DFT results

We ran MS1 on monoclinic Bi3SbGa2Te9 (Cm) and found that its computed band-gap energy is 0.2 eV.
We ran MVS on YTi2Ir2 (I4/mmm) and found that its computed band-gap energy is 0.0 eV.
When a (010) surface slab of strontium tungstate (~12 Å thick, indexed on the ordered crystal's axes) is calculated with HSE, the computed band-gap energy is 5.4 eV.
Measurements on PbSb2O6 (P-31m) find an optical gap of 3.54 eV (taking the edge as indirect, at an unstated temperature, by diffuse reflectance, on a powder). We ran AM05 on trigonal lead metaantimonate (P-31m) and found that its computed band-gap energy is 2.0 eV.
We ran HSE on In3Ga3P2Sb4 (C222) and found that its computed band-gap energy is 0.4 eV.
As measured, GaTe0.5Se0.5 (alloy, monoclinic, C2/m) has a band gap of 1.8 eV (nanostructure, photoluminescence). We ran LDA (VWN) on a freestanding sheet of orthorhombic ordered GaTe0.5Se0.5 (Pnma) (1 layer thick) and found that its computed band-gap energy is 1.4 eV.
We ran optB86b-vdW on KIn2ClBr2 (I4/mmm) and found that its computed band-gap energy is 1.4 eV.
When Pt3S2Se2Te2 (Cm) is calculated with HSE, the computed band-gap energy is 0.0 eV.